First-principles data

FeOCl (space group Pmmn, orthorhombic); r²SCAN+U; largest atomic magnetic moment 3.90 μ_B; saturation magnetization 0.00 T; energy of the lowest non-ferromagnetic order relative to the ferromagnetic state -108 meV per magnetic atom
Hf3Ni2Os3B2 (space group Pbam); r²SCAN; formation energy -0.60 eV per atom
ZnHfN₂ (space group R3̄m, rhombohedral); r²SCAN; formation energy -1.00 eV per atom
K₇AsTe₂ (space group C2/m, monoclinic); GGA-PBE; net magnetic moment μ 0.00 μB per atom
RaAgO₂Br (space group Cmcm, orthorhombic); r²SCAN+rVV10; density 6.18 g/cm3; decomposition energy ΔE_d (compound minus competing phases) 30 meV atom⁻¹; E_coh 3.87 eV per atom
AgHSe (space group Ama2, orthorhombic); HSE; calculated band gap 1.29 eV
Li₅OI₃ (space group P4/m, tetragonal); GGA-PBE; formation energy -1.33 eV per atom
orthorhombic BaF2 (space group Pnma); r²SCAN; density 5.43 g/cm3; decomposition energy ΔE_d (compound minus competing phases) 20 meV atom⁻¹; E_coh 5.43 eV per atom; vs lab value: density = 5.409 g/cm³ (orthorhombic); BaF2 (fluorite, Fm-3m): cohesive energy = 5.29 eV per atom
KFeHfTe₄ (space group Cm, monoclinic), transition: Néel; PBE force theorem; force-theorem Weiss temperature -810 K
Rb2PdAu2(CN)4 (space group P-1); HSE; net magnetic moment μ 0.00 μB per atom
Be₉B₄₀ (space group P1, triclinic); r²SCAN; calculated E_g (direct) 0.97 eV
YCo4Al (space group Cmmm); r²SCAN; net magnetic moment μ 0.00 μB per atom; vs lab value: YCo4Al (alloy, P6/mmm): saturation moment per atom = 0.7 μB (4 K, magnetisation to 9 T)
Mn₄NCl₅ (space group P31m, trigonal); r²SCAN+U; formation energy -1.25 eV per atom
CsFeCrO₄ (space group Pna2₁, orthorhombic); r²SCAN+U; largest atomic magnetic moment 3.66 μ_B; saturation magnetization 0.27 T; energy of the lowest non-ferromagnetic order relative to the ferromagnetic state -180 meV per magnetic atom
ZrSnS₃ (space group Pnma, orthorhombic); r²SCAN+rVV10; net magnetic moment μ 0.00 μB per atom
CaMn(CO3)2 (space group R-3), pair: Ca Mn; PET-OMATPES scaled to r²SCAN, in a cluster expansion on structures that the potential relaxed and DFT didn't; order–disorder temperature T_OD from a cluster expansion fitted to ML-potential energies and scaled to DFT 620 K; onset temperature of the fully disordered phase (DFT-scaled ML-potential cluster expansion) 630 K; proportion of anti-site defects at 1000 K (MLIP-based CE, DFT-scaled) 50 %; E_ord (MLIP-CE, scaled to DFT) 9 meV atom⁻¹
Li₄PrZnSb₃ (space group R3m, rhombohedral), metal: Li, role: anode; r²SCAN+rVV10; V_avg (vs. Li, lower cutoff 0.05 V) 0.54 V; gravimetric Li capacity (0.05 V lower cut-off) 179 mAh/g; relative volume change upon reaction with lithium down to 0.05 V 21 %
Li₂Co₃NbO₈ (space group P6₃mc, hexagonal); r²SCAN+U; density 5.23 g/cm3; decomposition energy ΔE_d (compound minus competing phases) 36 meV atom⁻¹
WMoF₆ (space group P2/c, monoclinic); r²SCAN; largest atomic magnetic moment 1.67 μ_B; saturation magnetization 0.00 T; energy of the lowest non-ferromagnetic order relative to the ferromagnetic state -49 meV per magnetic atom
PNH₃Br₃ (space group P1̄, triclinic); r²SCAN+D4; density 3.05 g/cm3; decomposition energy ΔE_d (compound minus competing phases) 86 meV atom⁻¹
orthorhombic RhSi, non-spin-polarized; r²SCAN; formation energy -0.85 eV per atom; vs lab value: RhSi (P213): formation enthalpy = -122.17 kJ/mol
Zn₂PbSb₂ (space group I4cm, tetragonal); r²SCAN; formation energy -0.03 eV per atom
HoScO₂Br₂ (space group Pmmn, orthorhombic); r²SCAN+rVV10; modulus of elasticity in shear 27 GPa; Young's modulus E 66 GPa
TaMnCo₂ (space group P4/mmm, tetragonal); r²SCAN; formation energy -0.24 eV per atom